DFT results

HSE06 hybrid DFT gives hexagonal cadmium selenide a calculated VBM–CBM gap of 1.53 eV. Experimentally, it has a band gap of 1.8 eV (hexagonal). the Boltzmann equation for a metal (r2SCAN, scaled by Ziman's formula, with PBEsol's spin-orbit correction) predicts that Ti2HfB6 [#166] (spin-orbit: if heavy) has a ρ_ph(77 K) from Ziman's resistivity formula of 0.28 micro-ohm cm. at 0 K, r2SCAN gives K2MgGeO4 [Pca21] a maximum clamped Pockels coefficient r^S of 1.26 pm/V, a n³r^S in the optimum orientation of 5.5 pm/V and a maximum clamped n³r/ε (ε along the applied field) of 0.70 pm/V. r2SCAN meta-GGA predicts that the (11-20) hexagonal C40 titanium disilicide surface has a work function of 3.80 eV. In experiments on TiSi2 (Fddd), the work function is 4 eV. r2SCAN meta-GGA gives the (100) VCrON surface [#25] a surface energy of 1.98 J m-2. HSE06 hybrid DFT predicts that PdKCsC2 [#12] (temperature: 300) has a HSE06 κ_ph(300 K) along the crystallographic c axis from the Peierls–Boltzmann equation of 9.19 W/mK. Boltzmann equation in PET-MAD, on a structure that the potential relaxed and DFT didn't predicts that InZn2HgCu3SiTe8 [#81] (temperature: 300) has a ratio of coherences' conductivity κ_C to total lattice thermal conductivity at room temperature (Boltzmann equation, machine-learned force field) of 3.26 %, a proportion of heat-carrying phonon scattering due to 4-phonon interactions at room temperature (Peierls-Boltzmann equation, machine-learning force field) of 15.6 %, a MFP below which phonons contribute 50% of κ_lat at room temperature (ML potential, BTE) of 102.7 nm, a lattice thermal conductivity along the a axis at room temperature from the Boltzmann transport equation with a machine learning interatomic potential of 3.22 W/mK, a bb component of the lattice thermal conductivity tensor at room temperature (BTE with MLIP force constants) of 3.22 W/mK and a lattice thermal conductivity along [001] at room temperature obtained by solving the BTE with MLIP force constants of 2.67 W/mK. r2SCAN+rVV10 gives SnPtSb2 [#2] an energy above the lowest-energy combination of other phases of 1 meV per atom. r2SCAN meta-GGA predicts that TcVTi2 [#225] has a magnetic moment per atom of 0.00 μB per atom. Boltzmann equation in PET-MAD, on a structure that the potential relaxed and DFT didn't predicts that GaZnLiSb2 [#115] (temperature: 300) has an average κ_L at room temperature (MLIP, BTE) of 5.20 W/mK, a lattice thermal conductivity along the most conductive direction at room temperature from the Boltzmann transport equation with a machine-learned potential of 5.30 W/mK, a min. principal κ_L (300 K, BTE, MLIP) of 4.99 W/mK, a ratio of maximum to minimum directional lattice thermal conductivity at room temperature from the Boltzmann transport equation with a machine learning interatomic potential of 1.06, a direction-averaged LTC in the isotopically pure limit at room temperature (MLP-based phonon BTE) of 5.25 W/mK and a mean ratio of phonon linewidth to phonon frequency at room temperature from the Boltzmann equation with MLIP force constants of 2.43 %. r2SCAN meta-GGA predicts that the (010) wolframite-type scandium niobate surface [#13] has a surface energy of 0.96 J m-2. Boltzmann equation in r2SCAN predicts that MgZnSi2As4 [I-4] has a relative coherence contribution to the lattice thermal conductivity at room temperature (BTE, r2SCAN) of 0.49 %, a max/min LTC anisotropy at room temperature (DFT-r2SCAN + BTE) of 1.00, a minimum over directions of the lattice thermal conductivity κ_l at room temperature from r2SCAN Boltzmann transport of 16.32 W/mK, a mean phonon Γ/ω at room temperature (r2SCAN BTE) of 0.62 %, a r2SCAN BTE lattice thermal conductivity at room temperature, averaged over x, y and z of 16.33 W/mK and an average lattice thermal conductivity at room temperature for a grain size of 20 nm (r2SCAN) of 3 W/mK. r2SCAN+rVV10 gives Ag7CuMg8Sb8 [#216] a bulk modulus K of 69 GPa. r2SCAN meta-GGA predicts that AuGa2 [Fm-3m] has a volume of 18.9 Å^3/atom. In the lab, it shows a volume of 18.57 Å³/atom (diffraction). r2SCAN+rVV10 predicts that GaNaSb4 [#62] has a rigidity modulus of 16 GPa and an E-modulus of 41 GPa. GGA-PBEsol gives Al2NbTi [#123] a calculated VBM–CBM gap of 0.00 eV.